[DFT-PBE] HfTiSi4 (Amm2), -1% biaxial strain in the (010) plane: density of states within about 0.2 eV of the Fermi level = 0.242 states/eV per atom, energy relative to the unstrained cell = 2.508 meV/atom, mean in-plane stress, positive in tension = -2.479 GPa
[TPSS] NbAg (Pmma): density of states within about 0.2 eV of the Fermi level = 0.611 states/eV per atom, mean Fermi velocity = 4.645 10⁵ m/s
[optB88-vdW] Cu (Fm-3m), at 12 GPa: density of states within about 0.2 eV of the Fermi level = 0.275 states/eV per atom, mean Fermi velocity = 11.68 10⁵ m/s, Drude plasma energy (mean over directions) = 9.505 eV, resistivity times mean free path, ρλ (mean over directions) = 6.405 10⁻¹⁶ Ω m² [experiment: Cu (Fm-3m) at ambient pressure: plasma energy = 8.88 eV (Drude fit to measured dielectric function)]
[DFT-r2SCAN] WMoC2 (Pmm2), -0.8% uniaxial strain along [010]: density of states within about 0.2 eV of the Fermi level = 0.170 states/eV per atom, mean Fermi velocity = 5.179 10⁵ m/s, energy relative to the unstrained cell = 1.264 meV/atom
[DFT-PBE] SnSi2CGe2 (Imm2), +2.4% biaxial strain in the (001) plane: density of states within about 0.2 eV of the Fermi level = 0.212 states/eV per atom
[DFT-PBEsol] PdHg7 (Pmm2): density of states within about 0.2 eV of the Fermi level = 0.327 states/eV per atom
[DFT (LDA)] AgSn (P6_3/mmc): density of states within about 0.2 eV of the Fermi level = 0.352 states/eV per atom, mean Fermi velocity = 11.46 10⁵ m/s, energy relative to the P3m1 structure = -105.5 meV/atom
[DFT-PBEsol] La3Pb (Pm-3m): density of states within about 0.2 eV of the Fermi level = 1.310 states/eV per atom, shear modulus (Hill average) = 24.84 GPa, Young's modulus (Hill average) = 63.16 GPa, elastic constant C11 = 68.50 GPa, elastic constant C12 = 34.86 GPa, elastic constant C44 = 32.26 GPa
[DFT-r2SCAN] tetragonal perovskite SrRuO3 (I4/mcm), +1.5% uniaxial strain along [100]: density of states within about 0.2 eV of the Fermi level = 0.238 states/eV per atom, spin polarisation near the Fermi level = -94.47 %, largest spin moment on one atom = 1.113 μB [experiment: unstrained SrRuO3 (Pnma): ordered moment = 1.4 μB (for Ru, neutron powder diffraction)]
[MS2] PbTaCSn (R3m): density of states within about 0.2 eV of the Fermi level = 0.494 states/eV per atom, mean Fermi velocity = 6.421 10⁵ m/s
[DFT (LDA)] Ga2AlP3 (P-3m1): density of states within about 0.2 eV of the Fermi level = 0.472 states/eV per atom
[DFT-PBEsol] InGaNAs (R3m), +2.25% shear strain between [0001] and [1-100]: density of states within about 0.2 eV of the Fermi level = 0.328 states/eV per atom, energy relative to the unstrained cell = 0.491 meV/atom, shear stress = 0.381 GPa
[DFT-PBE] Zr5CN4 (C2/m), +1% biaxial strain in the (001) plane: density of states within about 0.2 eV of the Fermi level = 0.308 states/eV per atom, energy relative to the unstrained cell = 3.938 meV/atom, mean in-plane stress, positive in tension = 4.887 GPa
[DFT-r2SCAN] InBNSb (Pmm2): density of states within about 0.2 eV of the Fermi level = 0.312 states/eV per atom
[DFT-r2SCAN] AuSn (R-3m): density of states within about 0.2 eV of the Fermi level = 0.414 states/eV per atom, mean Fermi velocity = 14.01 10⁵ m/s, energy relative to the P63/mmc structure = 41.56 meV/atom
[rSCAN] PdAuSn8 (C222), -2.25% biaxial strain in the (001) plane, other dimensions held: density of states within about 0.2 eV of the Fermi level = 0.337 states/eV per atom